Simulation summary

Task: estimate the PBE+D3 result for EuIrGe3 [I4mm].
Answer: shear modulus (isotropic average) 45.7 GPa, Young's modulus (isotropic average) 119 GPa, isotropic Poisson's ratio 0.305, elastic tensor component C11 172 GPa, elastic tensor component C12 52.0 GPa and elastic tensor component C13 75.8 GPa

Q: What does BLYP give for barium magnesium fluoride (BaMgF4) [Cmc21, #36]?
A: The shear modulus (isotropic average) is 27.4 GPa, the Young's modulus (isotropic average) is 70.5 GPa, the isotropic Poisson's ratio is 0.289, the elastic tensor component C11 is 118 GPa, the elastic tensor component C12 is 32.4 GPa and the elastic tensor component C13 is 60.1 GPa.
Experiment gives it a shear modulus of 33.18 GPa (orthorhombic, 293 K, Hill average of measured single-crystal constants, ultrasonic pulse) and a Poisson's ratio of 0.269 (orthorhombic, 293 K, Hill average of single-crystal constants, ultrasonic pulse).

Q: What does HSEsol give for rock-salt CsH [Fm-3m]?
A: The shear modulus (isotropic average) is 7.58 GPa, the Young's modulus (isotropic average) is 18.3 GPa, the isotropic Poisson's ratio is 0.208, the elastic tensor component C11 is 26.7 GPa, the elastic tensor component C12 is 2.3 GPa and the elastic tensor component C13 is 2.3 GPa.

Q: What does optB88-vdW give for cubic calcium fluoride?
A: The shear modulus (isotropic average) is 41.4 GPa, the Young's modulus (isotropic average) is 107 GPa, the isotropic Poisson's ratio is 0.292, the elastic tensor component C11 is 165 GPa, the elastic tensor component C12 is 46.1 GPa and the elastic tensor component C13 is 46.1 GPa.
In experiments on it, the shear modulus is 42.5 GPa (fluorite), the Young's modulus is 98.6 GPa (polycrystal, hot-pressed), the Poisson's ratio is 0.29 (fluorite, isotropic polycrystal average), the C11 is 161.2 GPa (300 K, ultrasonic pulse-echo) and the C12 is 44.01 GPa (single crystal).

Q: What does AM05 give for platinum (Pt)?
A: The shear modulus (isotropic average) is 65.7 GPa, the Young's modulus (isotropic average) is 183 GPa, the isotropic Poisson's ratio is 0.395, the elastic tensor component C11 is 360 GPa, the elastic tensor component C12 is 256 GPa and the elastic tensor component C13 is 256 GPa.
In the lab, it shows a shear modulus of 64.2 GPa, a Young's modulus of 165 GPa (298 K), a Poisson's ratio of 0.38 (fcc), a C11 of 346.7 GPa (single crystal, 300 K) and a C12 of 250.7 GPa (fcc, 298 K).

Q: What does MS2 give for fcc calcium [Fm-3m, #225]?
A: The shear modulus (isotropic average) is 10.2 GPa, the Young's modulus (isotropic average) is 25.9 GPa, the isotropic Poisson's ratio is 0.266, the elastic tensor component C11 is 23.7 GPa, the elastic tensor component C12 is 15.9 GPa and the elastic tensor component C13 is 15.9 GPa.
In the lab, it shows a shear modulus of 7.38 GPa (348 K), a Young's modulus of 19.6 GPa (fcc, 300 K, annealed), a Poisson's ratio of 0.31 (polycrystal, 295 K), a C11 of 27 GPa and a C12 of 16 GPa (single crystal).

Q: What does BEEF-vdW give for CuAs2O4 [P42/mbc]?
A: The shear modulus (isotropic average) is 11.5 GPa, the Young's modulus (isotropic average) is 28.1 GPa, the isotropic Poisson's ratio is 0.216, the elastic tensor component C11 is 15.1 GPa, the elastic tensor component C12 is 7.3 GPa and the elastic tensor component C13 is 7.4 GPa.

Task: estimate the vdW-DF-cx result for hcp thallium.
Answer: shear modulus (isotropic average) 7.12 GPa, Young's modulus (isotropic average) 20.0 GPa, isotropic Poisson's ratio 0.408, elastic tensor component C11 42.5 GPa, elastic tensor component C12 34.5 GPa and elastic tensor component C13 28.1 GPa
When it is measured, the shear modulus is 2.71 GPa, the Young's modulus is 7.85 GPa (hcp), the Poisson's ratio is 0.45 (α-Tl, hcp), the C11 is 40.8 GPa (hexagonal, single crystal, 298 K, adiabatic), the C12 is 35.4 GPa (alpha, hcp, single crystal, 295 K, adiabatic) and the C13 is 28.96 GPa (alpha, hcp, single crystal, 295 K, adiabatic).